Computed values

According to r2SCAN, a neutral cobalt vacancy (V_{Co}) (6-fold site) in Co5NiSe8 (space group I-4m2) (28 atoms per supercell) has a density of states within about 0.4 eV of the Fermi level of 0.599 states/eV per atom.
At the r2SCAN level, Mo substituting for Cr in CrAu5 (space group Cmmm) (1 in 4) shows a density of states within about 0.4 eV of the Fermi level of 0.359 states/eV per atom, a spin polarisation near the Fermi level of -2.54 %, a net spin moment of the cell of 0.681 μB and a largest spin moment on one atom of 3.998 μB.
At the PBEsol level, the (010) surface of SrMg2O3 (space group Immm) (8.3 Å film) shows an ionization energy of 4.50 eV.
According to r2SCAN+rVV10, NaTl2CrCl6(11-20) (space group P-3m1) (10.3 Å thick film) (remark: doubtful: it includes the strain energy of another functional's geometry) has a surface energy of 0.19 J/m².
According to optPBE-vdW, ZrRh (space group Cmcm) has a volume of 18.4 Å³ per atom. Experimentally, ZrRh (Pm-3m) has a volume of 17.89 Å³/atom (diffraction).
At the rVV10 level, a sheet of In2Ga2Se5Te (space group Cm) (1 layer) shows a formation energy of -0.35 eV per atom.
At the r2SCAN+SOC level, Bi substituting for Sb (next to 2 Sb and 4 Sn) in SnSb3 (space group Pmm2) (1 in 24) (remark: doubtful: it includes the strain energy of another functional's geometry) shows a substitution energy of 0.03 eV.
According to PBEsol, TiMnIrSn(110) (space group F-43m) (6.5 Å thick film) (remark: doubtful) has a surface energy of 1.77 J/m².
According to HSE06, P4N6O(010) (space group Pnnm) (3.4 Å thick film) has a calculated smallest direct gap of 2.180 eV.
At the HSE06+D3 level, a two-dimensional crystal of Bi2S2Se (space group R-3m) (2 monolayers) shows a calculated smallest direct gap of 1.621 eV.
At the HSE06 level, a neutral nitrogen interstitial (N_{i}) in Ti2Ni (space group I4/mcm) (in the nickel-rich limit, using a cell of 24 atoms) (remark: doubtful: it includes the strain energy of another functional's geometry) shows a formation energy of -2.48 eV.
According to optB88-vdW, bismuth at the platinum position (Bi_{Pt}) in PtSe2 (space group R-3m) (1/8 substitution) (remark: doubtful: it includes the strain energy of another functional's geometry) has a substitution energy of 1.04 eV.
According to HSE06, K2PtSb2(010) (space group Cmcm) (14.5 Å thick film) has an ionization energy of 2.92 eV.
According to r2SCAN+D3(BJ), a neutral Se vacancy (site 2 of 3) in Sb6SSe3Te5 (space group P1) (30-atom cell, from the pure elements) has a formation energy of 1.40 eV.
At the HSE06 level, CaAu4Ag2(101) (space group I4/mmm) (4.3 Å thick film) (remark: doubtful) shows a work function of 4.82 eV.
According to HSE06, WCo5 (space group P-62m) (remark: doubtful: it includes the strain energy of another functional's geometry) has a formation energy of 0.31 eV per atom.
According to optPBE-vdW, the (100) surface of CsRbSb2S4 (space group C2) (19.7 Å film) has an ionization energy of 4.72 eV.
At the r2SCAN+rVV10 level, a neutral barium vacancy (V_{Ba}) (9-fold site) in Ba3InSe4Cl (space group I4/mcm) (36 atoms per supercell) (remark: doubtful: the moment doesn't fit the electron count, so bands are partly filled on this k-mesh) shows a net spin moment of the cell of 1.746 μB and a largest spin moment on one atom of 0.134 μB.
According to HSEsol, a two-dimensional crystal of CrSeBr (space group P3m1) (1L) (remark: doubtful) has an ionization energy of 6.46 eV.
According to PBEsol, Ca4FeO5(001) (space group I4/m) (9.4 Å thick film) has a magnetic moment of 0.40 μB per atom.
At the PBEsol level, mercury at the copper position (Hg_{Cu}) in YCuO3 (space group Pbcm) (1/8 substitution) shows a calculated gap between filled and empty levels of 0.249 eV.
At the HSE03 level, MgPb2S2Se(11-20) (space group P3m1) (10.1 Å thick film) shows an electron affinity of 3.53 eV.
At the PET-OMat-S (machine-learned potential) level, YErNi6Si4 (space group P6/mmm) (remark: not the ground state) shows a bulk modulus of 152 GPa.
At the r2SCAN level, ordered Ba0.5Sr0.5Al(110) (space group Cmcm) (13.1 Å thick film) shows a density of states within about 0.2 eV of the Fermi level of 0.901 states/eV per atom.
At the BEEF-vdW level, La2ZnCd2Ga2 (space group Cm) shows a density of states within about 0.4 eV of the Fermi level of 0.630 states/eV per atom.
At the PBEsol level, Ti5Ga (space group P2/m) (remark: doubtful: it relaxed to a cell whose proportions differ from the given one's by over 8%) shows a volume of 16.0 Å³ per atom.
According to r2SCAN, sulfur at the phosphorus position (S_{P}) in K3InP2 (space group C2/c) (1/8 substitution) has a substitution energy of -0.66 eV.
According to HSEsol, Ti3Ru(010) (space group Immm) (8.9 Å thick film) has a density of states within about 0.2 eV of the Fermi level of 0.666 states/eV per atom.
According to HSE06, Rh substituting for Si (site 1 of 2) in B3Si (space group Imma) (1 in 8) has a lattice constant a of 8.385 Å, a lattice constant b of 12.51 Å, a lattice constant c of 6.187 Å, a mean distance from the doped site to its 2 nearest neighbours of 2.060 Å and a change in volume per atom of 0.214 %.
At the r2SCAN level, ordered HfAs0.5P0.5(11-20) (space group R3m) (5.5 Å thick film) shows a surface energy of 1.77 J/m².
At the r2SCAN level, Ba5AuAg4(110) (space group P4/mmm) (8.5 Å thick film) shows a surface energy of 0.48 J/m².
According to SevenNet-0 (machine-learned potential), a neutral scandium vacancy (V_{Sc}) in Sc3SiC (space group Pm-3m) (40-atom cell, chemical potentials of the pure elements) has a formation energy of 2.02 eV.